First-principles data

[DFT-LDA] Sc₂Se₂Te, freestanding sheet (remark: doubtful): IP = 5.5 eV
[HSE] TiSnPb₂O₆ [R3m], biaxial ε∥ = -2%, (0001) plane: calculated minimum direct energy gap = 4.199 eV
[DFT-LDA] W₃Ta₃C₂N [P3]: DOS within ~0.2 eV of EF = 0.404 states/eV per atom
[HSE] PbMg2Se3 [P-3m1]: calculated minimum direct energy gap = 1.891 eV
[r²SCAN] yttrium indate (YInO₃) [R32]: Voigt–Reuss–Hill shear modulus = 63.68 GPa, E_VRH = 168.8 GPa, C11 = 272.0 GPa, C12 = 140.4 GPa, C13 = 112.5 GPa
[DFT-LDA] ordered Ge₀.₂₅Si₀.₇₅O₂ [C2], biaxial ε∥ = -0.8%, (001) plane: conduction-band effective mass = 0.56 mₑ
[GGA-PBEsol] Mn4GaAlB4 [Cmmm], +1% biaxial strain in the (010) plane: DOS within ~0.2 eV of EF = 0.592 states/eV per atom, spin polarisation near the Fermi level = 36.69 %, largest atomic spin magnetic moment = 0.390 μB, energy difference ΔE with respect to the unstrained lattice = 2.004 meV atom⁻¹, average in-plane stress (σxx + σyy)/2 (tensile > 0) = 3.993 GPa
[GGA-PBEsol] cubic perovskite barium zirconium oxide, under a pressure of 8 GPa, starting symmetry R3m: cell volume per atom = 14 Å³ per atom; vs expt.: BaZrO3 (Pm-3m) at ambient pressure: volume = 14.73 Å³/atom (diffraction)
[GGA-PBEsol] PtGeSi [I4̄m2]: DOS within ~0.2 eV of EF = 0.468 states/eV per atom, average electron speed at the Fermi level = 7.051 10⁵ m/s
[SevenNet-0+D3(BJ) (machine-learned potential)] AgLi₂H₃ [C2/m]: Voigt–Reuss–Hill shear modulus = 28.06 GPa, E_VRH = 74.13 GPa, Poisson's ratio from the Hill-averaged bulk and shear moduli = 0.321, polycrystalline longitudinal sound velocity = 4.984 km s⁻¹, polycrystalline shear wave velocity = 2.558 km s⁻¹, Debye temperature (elastic) = 425.6 K
[r²SCAN] RhCu [Cm]: DOS within ~0.4 eV of EF = 0.987 states/eV per atom
[GGA-PBEsol] ordered Sn₀.₇₅Si₀.₂₅O₂ [P2], +3% uniaxial strain parallel to [100]: calculated minimum direct energy gap = 1.520 eV
[MACE-MPA-0 (machine-learned potential)] ordered AuAl₁.₂₅Ga₀.₇₅ [P4̄2m], ordered P4̄2m structure with 58% unlike-atom pairs: cell volume per atom = 19 Å³ per atom
[PBE+D3(BJ)] ordered InTe₀.₂₅Se₀.₂₅S₀.₅ [P3m1], biaxial ε∥ = -3%, (0001) plane: energy difference ΔE with respect to the unstrained lattice = 13.05 meV atom⁻¹, average in-plane stress (σxx + σyy)/2 (tensile > 0) = -2.516 GPa
[GGA-PBEsol] AlPO4 [I-4]: volumetric mass density = 2.141 g/cm^3, a = 5.050 Å, lattice parameter c = 7.417 Å, Al-site bond length averaged over the 4 nearest neighbours = 1.743 Å; vs expt.: AlPO4 (berlinite, P3121): density = 2.58 g/cm³
[revPBE+D3(BJ)] Pb₂CO₂ [I4̄m2]: cell volume per atom = 17 Å³ per atom
[Stillinger-Weber (force field)] ordered ZnTe₀.₅S₀.₂₅Se₀.₂₅ [Amm2]: cell volume per atom = 25 Å³ per atom
[GGA-PBE] molybdenum (Mo) [I4/mmm]: DOS within ~0.4 eV of EF = 0.969 states/eV per atom
[r2SCAN+rVV10] ordered Sn₀.₅Ge₀.₅O [P4/nmm], biaxial ε∥ = +1.5%, (001) plane: ε⊥ (normal to the (001) plane) = -0.777 %
[SevenNet-0+D3(BJ) (machine-learned potential)] Sn₃HfS₃Se₅ [Pm], biaxial ε∥ = -0.75%, (001) plane: cell volume per atom = 24 Å³ per atom
[PET-OMat-S (machine-learned potential)] W₂CuMgO₈ [P2]: cell volume per atom = 11 Å³ per atom
[GFN1-xTB (tight binding)] titanium(III) nitride (TiN), biaxial ε∥ = -1.5%, (001) plane: cell volume per atom = 9 Å³ per atom; vs expt.: unstrained TiN (Fm-3m): volume = 9.51 Å³/atom (diffraction)
[GGA-PBEsol] theta-aluminium oxide, +2% uniaxial strain parallel to [001]: static dielectric constant ε0 = 9; vs expt.: unstrained Al2O3 (corundum, R-3c): static permittivity = 9 (298 K, at 60 Hz)
[PET-OMat-S (machine-learned potential)] lanthanum oxide chloride (LaOCl) [P4/nmm]: C44 = 26.15 GPa, Poisson's ratio from the Hill-averaged bulk and shear moduli = 0.297, polycrystalline longitudinal sound velocity = 4.550 km s⁻¹, polycrystalline shear wave velocity = 2.443 km s⁻¹, Debye temperature (elastic) = 299.9 K